Calculated properties

When Li(NH3)I (Cmc2_1) is calculated with vdW-DF-cx, the D_calc is 2.56 g/cm³ and the signed distance to the hull of all other phases (positive above) is -48 meV per atom. We ran r2SCAN+D4 on Hg3TaOF5 (P1) and found that its mean atomic volume is 18 Å3/atom. When MgIr (Pm-3m) is calculated with r2SCAN meta-GGA, the ΔHf is -0.3 eV atom⁻¹. We ran r2SCAN meta-GGA on BaTe2O5 (P2_1/c) and found that its D_calc is 5.49 g/cm³ and its atomisation energy per atom is 4.25 eV atom⁻¹. We ran r2SCAN+rVV10 on Li2BaSnSe4 (I-42m) and found that its magnetic moment is 0.0 μB per atom. We ran r2SCAN meta-GGA on CaBeSi (P-6m2) and found that its magnetic moment is 0.0 μB per atom. We ran r2SCAN meta-GGA on CaB2C2 (I4/mcm) and found that its κL,max/κL,min (r2SCAN, 300 K) is 3.2, its smallest principal value of the lattice thermal conductivity tensor at 300 K calculated with the r²SCAN functional is 14.26 W/mK, its mean relative phonon linewidth at 300 K (BTE, r2SCAN) is 0.5 %, its largest eigenvalue of κ_lat (r2SCAN, phonon BTE, T = 300 K) is 45.28 W/mK, its r2SCAN BTE mean free path Λ50 at 50% thermal conductivity accumulation at 300 K is 27.2 nm and its lattice contribution to the thermal conductivity at 300 K (directional average, single isotope per element, r2SCAN + BTE) is 39.08 W/mK. When Cd2Cl5(CN) (Cm) is calculated with HSE06 hybrid DFT, the calculated band gap is 3.7 eV. When LuPt2Te6 (P-3m1) is calculated with rev-vdW-DF2, the magnetic moment is 0.0 μB per atom. We ran r2SCAN meta-GGA on CaSnP2 (I-42d) and found that its ΔHf is -0.6 eV atom⁻¹. We ran r2SCAN meta-GGA on Sc2PbC MAX phase and found that its D_calc is 6.81 g/cm³, its signed distance to the hull of all other phases (positive above) is -72 meV per atom and its DOS at the Fermi level is 0.51 per eV per atom. When YCCl (C2/m) is calculated with DFT (PBE), the ΔHf is -1.3 eV atom⁻¹. We ran Boltzmann equation in PET-MAD, on a structure that the potential relaxed and DFT didn't on AcSbO4 (C2/c) (temperature: 300) and found that its direction-averaged lattice thermal conductivity at 300 K from the phonon BTE with a machine-learning interatomic potential is 5.90 W/mK, its largest principal value of the lattice thermal conductivity tensor at 300 K (machine learning interatomic potential, phonon BTE) is 7.28 W/mK, its smallest principal value of the MLIP-based BTE lattice thermal conductivity tensor at 300 K is 4.63 W/mK, its ratio of maximum to minimum directional lattice thermal conductivity at 300 K from the Boltzmann transport equation with a machine learning interatomic potential is 1.57, its average lattice thermal conductivity without isotope scattering at 300 K from the Boltzmann transport equation with a machine-learned interatomic potential is 5.90 W/mK and its mode-averaged relative phonon linewidth ⟨Γ/ω⟩ (MLFF + BTE, 300 K) is 1.9 %. We ran r2SCAN+D4 on tantalum oxide dichloride (C2/m) and found that its mean atomic volume is 20 Å3/atom. When gamma-silicon nitride is calculated with r2SCAN meta-GGA, the TD-DFT optical penetration depth δp at λ = 30.4 nm is 29.7 nm, the TD-DFT optical penetration depth δp at λ = 58.4 nm is 4.9 nm, the 30.4 nm reflectivity calculated with time-dependent DFT is 1.57 % and the 58.4 nm reflectivity calculated with time-dependent DFT is 41.8 %. We ran r2SCAN+rVV10 on LiScIn2Br6 (Fm-3m) and found that its D_calc is 4.37 g/cm³, its signed distance to the hull of all other phases (positive above) is 34 meV per atom and its atomisation energy per atom is 3.39 eV atom⁻¹. When BeAl2SnAs4 (I-4) is calculated with r2SCAN meta-GGA, the ΔHf is -0.4 eV atom⁻¹. When cubic rubidium hexaiodostannate is calculated with an independent-particle absorption spectrum (r2SCAN+rVV10, shifted to HSE06's gap), the maximum theoretical power conversion efficiency (PCE) of a solar absorber layer 100 nm thick is 8.7 %, the birefringence (λ = 589 nm) is 0.000, the refractive index at 589 nm is 2.21 and the calculated absorption onset relative to the band gap is 0.58 eV. When PtGeO4 (P2/m) is calculated with r2SCAN meta-GGA, the mean atomic volume is 10 Å3/atom. We ran Boltzmann equation in PET-OMat (on a structure that the potential relaxed and DFT didn't) on Ce2SbON (I-4m2) (temperature: 300) and found that its direction-averaged lattice thermal conductivity at 300 K from the phonon BTE with a machine-learning interatomic potential is 5.40 W/mK, its largest principal value of the lattice thermal conductivity tensor at 300 K (machine learning interatomic potential, phonon BTE) is 7.20 W/mK, its smallest principal value of the MLIP-based BTE lattice thermal conductivity tensor at 300 K is 1.80 W/mK, its ratio of maximum to minimum directional lattice thermal conductivity at 300 K from the Boltzmann transport equation with a machine learning interatomic potential is 4.01, its average lattice thermal conductivity without isotope scattering at 300 K from the Boltzmann transport equation with a machine-learned interatomic potential is 5.40 W/mK and its mode-averaged relative phonon linewidth ⟨Γ/ω⟩ (MLFF + BTE, 300 K) is 1.7 %. We ran r2SCAN meta-GGA on ThRu4P12 (Im-3) and found that its modulus of rigidity is 128 GPa and its E-modulus is 310 GPa. We ran r2SCAN+rVV10 on lithium tetrachloroaluminate (I-4) and found that its maximum thickness-extensional electromechanical coupling k_t² is 2.2 %, its maximum longitudinal piezoelectric strain coefficient is 9.5 pC/N, its maximum longitudinal piezoelectric constant e33 is 0.13 C/m2, its largest thin-film transverse piezoelectric coefficient e31,f is 0.13 C/m2, its largest g33 over all crystal orientations is 265.0 mV m/N and its (e31,f²/ε)_max is 0.5 GPa. We ran rev-vdW-DF2 on scheelite-type sodium periodate and found that its ΔHf is -0.7 eV atom⁻¹. As measured, it has a formation enthalpy of -429.3 kJ/mol (298.15 K). We ran r2SCAN meta-GGA on CaIrB (P-6m2) and found that its width of the transparency window above the lowest plasmon is 0.00 eV, its hyperbolic bandwidth is 0.37 eV, its metric chroma (C*) is 15, its CIE L* is 69, its a* value is -4 and its CIE b* is -14. When PdSeS (Pca2_1) is calculated with r2SCAN+rVV10, the magnetic moment is 0.0 μB per atom. We ran HSE06 hybrid DFT on Na4CuAuAs2 (Pmma) and found that its calculated minimum direct band gap is 0.84 eV. We ran DD-r2SCANH with spin-orbit coupling on CaAl2Se4 (Cccm) and found that its calculated band gap is 4.6 eV. When BiInTeSe2 (R3m) is calculated with HSE06 with spin-orbit coupling, the fraction of the valence-band-edge spin texture along a single axis (HSE06) is 50 %, the HSE06 spin-splitting energy ΔE at the VBM is 158 meV, the VBM Rashba splitting coefficient calculated with HSE06 is 2.12 eV Å, the overall proportion of VBM spin polarization along one axis from HSE06 is 50 % and the valence-band-edge valley splitting calculated with HSE06 is 0.000 meV. When NaTlS2 (I4/mcm) is calculated with r2SCAN meta-GGA, the mean atomic volume is 23 Å3/atom. When scandium oxyfluoride (Imma) is calculated with r2SCAN meta-GGA, the mean atomic volume is 14 Å3/atom. When ScOF (P21/c) is measured, the volume is 11.46 Å³/atom (diffraction). When RbHCl2 (Pnnm) is calculated with r2SCAN+rVV10, the mean atomic volume is 31 Å3/atom. When ordered Sr0.5Ca0.5O (I4_1/amd) is calculated with HSE06 hybrid DFT, the mean atomic volume is 16 Å3/atom.